DFT results

With DFT (LDA), we obtain for hexagonal mercury(II) oxide (ε_biax = +1.5% in the (0001) plane) a total energy per atom referenced to zero strain of 1.281 meV atom⁻¹ and an average in-plane stress (tensile positive) of 0.869 GPa.
With DFT-PBE, we obtain for SrPbPI in Pmm2 (remark: without LO-TO splitting) a highest optical phonon frequency at Γ of 259 cm⁻¹.
Calculations on Al₄CoNi₂Ru in R3̄m, No. 166 with SevenNet-0 (machine-learned potential) yield a bulk modulus B of 173 GPa.
With DFT (LDA), we obtain for MoS₂Se₂W in Cm, No. 8 (ε_biax = +1.5% in the (100) plane) (remark: doubtful) an average electron effective mass of 0.63 m_0.
Calculations on rock-salt NbC in Fm-3m (+0.75% biaxial strain in the (001) plane) with DFT-PBEsol yield a theoretical electronic band gap of 0.00 eV. As measured, unstrained NbC (Fm-3m) has a band gap of 0 eV (a metal, no gap).
Calculations on InGaN2 in R-3m with DFT-PBEsol yield a formation energy of 0.06 eV per atom.
Calculations on a 2D slab of HfSe₃TeZr with DFT-PBEsol yield an a-axis length of 3.743 Å, a b of 6.523 Å, a mean nearest-neighbour distance of 2.690 Å and a z_max − z_min of the atomic positions of 3.440 Å.
Calculations on Bi₂CaCoNi in I4̄m2, No. 119 with DFT-PBE yield a theoretical electronic band gap of 0.00 eV.
With DFT-PBEsol, we obtain for Ge₂S₃Sn in Cm, No. 8 (remark: doubtful: the gap is so narrow that the bands may be crossed or inverted) a theoretical minimum direct energy gap of 0.148 eV.
With PET-OMAD-S+D3(BJ) (machine-learned potential), we obtain for Cs₂Pt₃S₂Se₂ in Fmm2, No. 42 (ε_biax = -2% in the (001) plane) a total energy per atom referenced to zero strain of 4.851 meV atom⁻¹ and an average in-plane stress (tensile positive) of -1.560 GPa.
With DFT-r2SCAN, we obtain for TiO2 in Fd-3m (remark: doubtful: it includes the strain energy of another functional's geometry) a formation energy of -3.22 eV per atom. In the lab, TiO2 (phase not stated) shows a formation enthalpy of -939.7 kJ/mol, or -3.246 eV/atom (298.15 K).
With DFT-PBE, we obtain for In3GaTe2Se2 in F222 (-0.75% biaxial strain in the (010) plane) an a-axis length of 7.001 Å, a b of 11.76 Å, a c-axis length of 11.71 Å, a mass density of 5.700 g/cc, a mean nearest-neighbour distance of 2.913 Å and a min. In–1NN distance of 2.656 Å.